ordered MoS1.25Se0.75 [Pm], (001)-plane biaxial strain: -0.8%; PBE+D3(BJ); theoretical energy band gap 0.73 eV
MnP-type PtSi, (010)-plane biaxial strain: -0.75%; r2SCAN; theoretical energy band gap 0.00 eV; vs observed: unstrained PtSi (B31, Pnma): band gap = 0 eV (a metal, no gap)
Al2PSb [P-4m2], +1.2% uniaxial strain along [100]; PBE; theoretical energy band gap 0.59 eV
GeAs2STe3, sheet; PBE; theoretical energy band gap 0.36 eV
Fe2PtPd [P4/mmm], magnetic moments reversed on every other (110) plane; PW91; theoretical energy band gap 0.00 eV
TiSiO4 [Cmmm]; GW (G0W0@LDA); theoretical energy band gap 2.87 eV
WMoSe2Te2 [P3m1], ε_[11-20] = -1.5%, uniaxial; HSE06; theoretical energy band gap 0.93 eV
ZrTaC2 [R-3m], ε_[0001] = +2.4%, uniaxial; AM05; theoretical energy band gap 0.00 eV
Al3GaN4 [Pm-3m]; HSE06@PBE; theoretical energy band gap 3.16 eV; vs observed: Al0.75Ga0.25N (alloy, wurtzite, P63mc): band gap = 5.25 eV (film, 300 K, deep-UV photoluminescence)
InGaSeTe [P-6m2]; HSE06; theoretical energy band gap 1.04 eV
rock-salt PbSe [Fm-3m]; r2SCAN; theoretical energy band gap 0.65 eV; vs observed: band gap = 0.27 eV (cubic, 300 K)
cubic AlF3, (111)-plane biaxial strain: -0.75%; HSE06@PBE; theoretical energy band gap 10.04 eV; vs observed: unstrained AlF3 (R-3c): band gap = 11.0 eV (approximate value)
BaSnO2S [P4/mmm], P = 3 GPa; LDA; theoretical energy band gap 0.00 eV
GaB2N3 [Fmm2]; HSE06@PBE; theoretical energy band gap 4.09 eV
D023 ZrAl3 [I4/mmm], -2% biaxial strain in the (001) plane; PBEsol; theoretical energy band gap 0.00 eV; vs observed: unstrained ZrAl3 (tetragonal, I4/mmm): band gap = 0 eV (a metal, no gap)
SrCaAl2O6 [P4/mmm], at the lattice parameters of SrCaFe2O6; PBE; theoretical energy band gap 0.00 eV